Within PBEsol, orthorhombic perovskite scandium aluminate is found to have a mean atomic volume of 9.2 Å^3/atom. In experiments on it, the volume is 9.30 Å³/atom (293 K, diffraction).

Within r²SCAN+rVV10, Ta$_2$NbBi (space group P4/mmm) is found to have a mean atomic volume of 21.8 Å^3/atom.

Within r2SCAN, Zr$_2$Si$_2$AsTe (space group I4/mmm) is found to have a mean atomic volume of 21.9 Å^3/atom.

wurtzite MgTe (space group P63mc) was studied in r2SCAN, where its mean atomic volume equals 33.8 Å^3/atom. When MgTe (P63mc) is measured, the volume is 32.42 Å³/atom (diffraction).